Simulation summary

## Nd2Y (R-3m)
r2SCAN results
energy of formation: 0.02 eV per atom

## Ba3Zn4 (Immm)
r2SCAN results
energy of formation: -0.18 eV per atom

## Ti2IrGa3 (P63/mmc)
r2SCAN results
energy of formation: -0.60 eV per atom

## tavorite-type lithium vanadium fluorophosphate
r2SCAN+U results
energy of formation: -2.74 eV per atom

## beryllium oxide (F-43m)
r2SCAN results
energy of formation: -2.97 eV per atom
measured: BeO (P63mc): formation enthalpy -610.9 kJ/mol (298 K)

## wurtzite-stannite Cu2MgSiSe4
r2SCANh results
energy of formation: -0.70 eV per atom

## bcc barium
r2SCAN results
energy of formation: 0.00 eV per atom

## Hf2Mn3Ni (P63/mmc)
r2SCAN results
energy of formation: -0.25 eV per atom

## Sc3SbSe2 (P-3m1)
r2SCAN results
energy of formation: -1.56 eV per atom

## SmPtGe2 (Immm)
r2SCAN results
energy of formation: -0.97 eV per atom

## Zn3Al2S6 (R3)
HSE06 results
energy of formation: -1.07 eV per atom

## MgBeO2 (I-42d)
r2SCAN results
energy of formation: -2.83 eV per atom

## Sc2PS (R-3m)
r2SCAN results
energy of formation: -1.97 eV per atom

## NbCuSi2 (P4/nmm)
r2SCAN results
energy of formation: -0.45 eV per atom

## Rb3Au4 (Cmcm)
r2SCAN+rVV10 results
energy of formation: -0.27 eV per atom

## (C2H7ON4)(C2N3) (C2/c)
r2SCAN+rVV10 results
energy of formation: -0.22 eV per atom

## ZrAs (Fm-3m)
r2SCAN results
energy of formation: -1.27 eV per atom

## AgInSeS (Cc)
r2SCAN+rVV10 results
energy of formation: -0.53 eV per atom

## GdZnSn (P63/mmc)
r2SCAN results
energy of formation: -0.66 eV per atom

## Y3U2Ru4 (I4/mmm)
r2SCAN results
energy of formation: -0.37 eV per atom

## α-samarium metaborate
r2SCAN results
energy of formation: -2.97 eV per atom

## cesium telluride (Pnma)
optB86b-vdW results
energy of formation: -1.10 eV per atom
measured: formation enthalpy -363 kJ/mol (at 298.15 K, by solution calorimetry)

## Zn2VN3 (Cmc21)
r2SCAN results
energy of formation: -0.59 eV per atom

## DyZrSn (P4/nmm)
r2SCAN results
energy of formation: -0.70 eV per atom

## TiMo4 (R-3m)
r2SCAN results
energy of formation: -0.14 eV per atom

## PdCu5Al2 (P-4m2)
r2SCAN results
energy of formation: -0.30 eV per atom

## lanthanum stannate (Fd-3m)
r2SCAN results
energy of formation: -2.82 eV per atom
measured: formation enthalpy -3091 kJ/mol, or -2.912 eV/atom (drop solution calorimetry with the oxides' enthalpies)

## Y3AuAl3 (C2/m)
PBEsol results
energy of formation: -0.59 eV per atom

## Ti2SiC (P63/mmc)
r2SCAN results
energy of formation: -0.86 eV per atom

## AlTe (P63/mmc)
HSE06 results
energy of formation: -0.51 eV per atom

## Cu2Al (I4/mmm)
r2SCAN results
energy of formation: -0.22 eV per atom
measured: Cu2Al (phase not stated): formation enthalpy -16.5 kcal/mol (298 K)

## Sm-type terbium
optB86b-vdW results
energy of formation: -0.02 eV per atom